First-principles data

beta-silicon nitride, (0001) plane strained biaxially by -2.4% by non-SCC DFTB (tight binding) (remark: without LO-TO splitting) => highest optical phonon frequency at Γ 1235 cm⁻¹ [experimental value: unstrained Si3N4 (P63/m): highest zone-centre phonon 1047 cm⁻¹ (Raman)]
Ag2CaGeO4 (I-42m, #121) by MACE-MPA-0 (machine-learned potential) (remark: without LO-TO splitting) => highest optical phonon frequency at Γ 665 cm⁻¹
wurtzite CuCl (P63mc), -0.8% uniaxial strain along [1-100] by PET-OMAD-S+D3(BJ) (machine-learned potential) (remark: without LO-TO splitting) => highest optical phonon frequency at Γ 294 cm⁻¹ [experimental value: unstrained CuCl (F-43m): highest zone-centre phonon 173 cm⁻¹ (single crystal, 80 K, Raman)]
NbO6Sr2Ti (P4/mmm, #123) by MACE-MPA-0 (machine-learned potential) (remark: without LO-TO splitting) => highest optical phonon frequency at Γ 643 cm⁻¹
Br2IRbSn (P4/mmm, #123) by GGA-PBE (remark: without LO-TO splitting) => highest optical phonon frequency at Γ 57 cm⁻¹
ordered Sn0.75Si0.25O2 (R-3, #148) by GGA-PBEsol (remark: without LO-TO splitting) => highest optical phonon frequency at Γ 691 cm⁻¹
AsFSn (P3m1, #156) by optB88-vdW (remark: doubtful; without LO-TO splitting) => highest optical phonon frequency at Γ 213 cm⁻¹
tungsten disulfide (WS2), two-dimensional structure, -1% equibiaxial in-plane strain by GGA-PBE (remark: without LO-TO splitting) => highest optical phonon frequency at Γ 431 cm⁻¹
MoS2Se2W, two-dimensional structure, uniaxially strained by +0.8% along a shortest lattice vector by r2SCAN meta-GGA (remark: without LO-TO splitting) => highest optical phonon frequency at Γ 406 cm⁻¹
half-Heusler HfNiSi by GGA-PBEsol (remark: without LO-TO splitting) => highest optical phonon frequency at Γ 310 cm⁻¹
BaNbO3 (Pm-3m), at 20 GPa by GGA-PBEsol (remark: without LO-TO splitting) => highest optical phonon frequency at Γ 678 cm⁻¹
ordered Mg0.75Zn0.25O (P4/mmm, #123), at 5 GPa by rigid-ion Morse (force field) (remark: without LO-TO splitting) => highest optical phonon frequency at Γ 687 cm⁻¹